- Sn5C4Ge (space group R3m), at 20 GPa: PBEsol computed band gap 0.00 eV
- Au3Cu (space group Pm-3m), +2% uniaxial strain along [001], other dimensions held: PBEsol computed band gap 0.00 eV; vs measured: unstrained Au3Cu (ordered L1_2, Pm-3m): band gap = 0 eV (metallic, no gap)
- CsCl-type CsI (space group Pm-3m), -3.6% biaxial strain in the (110) plane, other dimensions held: GW (G0W0@LDA) computed band gap 5.61 eV; vs measured: unstrained CsI (Pm-3m): band gap = 6.14 eV (9 K, three-photon spectroscopy)
- GeSn3Se4 (space group Cm), at 2 GPa: LDA computed band gap 0.00 eV
- Bi2GaSbTe6, sheet, on the lattice of Bi2InSbTe6: r²SCAN computed band gap 0.75 eV
- Ge2HfSiN4O2 (space group P1), +1% uniaxial strain along [010]: GW (G0W0@PBE) computed band gap 4.57 eV
- PbSnO2, free-standing 2D crystal, +0.5% uniaxial strain in its plane, at right angles to a shortest lattice vector: PBE computed band gap 2.43 eV
- monoclinic hafnium oxide, -0.5% biaxial strain in the (100) plane: PBE0 computed band gap 6.28 eV; vs measured: unstrained HfO2 (monoclinic, P21/c): band gap = 5.7 eV
- Cu12AlZnBi2 (space group P-6m2), -1.6% uniaxial strain along [11-20]: PBEsol computed band gap 0.00 eV
- Pb3HfTi2O9 (space group P-3m1), -3% biaxial strain in the (10-10) plane, other dimensions held: optB86b-vdW computed band gap 1.99 eV
- In3GaTe4 (space group P3m1), -3% biaxial strain in the (0001) plane, other dimensions held: HSE06@PBE computed band gap 1.06 eV
- TiSiN2O (space group Cc), at 4 GPa: PBE0 computed band gap 4.76 eV
- PbGeSeTe (space group P4/mmm): SCAN computed band gap 0.00 eV
- In6TeSe2S3 (space group Cm), -2.4% uniaxial strain along [100]: HSE06@PBE computed band gap 1.16 eV
- AlAsO4 (space group I-4), -1.6% biaxial strain in the (001) plane: r²SCAN computed band gap 5.09 eV
- Ti4CN3 (space group Cmmm), +0.8% biaxial strain in the (010) plane: PBEsol computed band gap 0.00 eV
- BiSbO4 (bismuth antimonate) (space group Cmmm), +2.4% uniaxial strain along [010], other dimensions held: PBEsol computed band gap 0.85 eV
- ScLuO3 (space group P-3m1): PBE computed band gap 3.62 eV
- Ni4SiGe3 (space group R3): PBE computed band gap 0.00 eV
- Ti2ZrMoC4 (space group C2/m), -1% biaxial strain in the (001) plane: PBE computed band gap 0.00 eV
- TiSiO4 (titanium orthosilicate) (space group C2): HSEsol computed band gap 5.47 eV
- GaAl3P2As2 (space group Pm): GW (G0W0@PBE) computed band gap 2.04 eV
- 15R-silicon carbide (space group R3m), +1% biaxial strain in the (0001) plane: HSE06 computed band gap 2.84 eV; vs measured: unstrained SiC (15R, R3m): band gap = 2.9 eV (indirect)
- NaAuTe (space group P6_3/mmc), +1% uniaxial strain along [0001]: B3LYP computed band gap 0.58 eV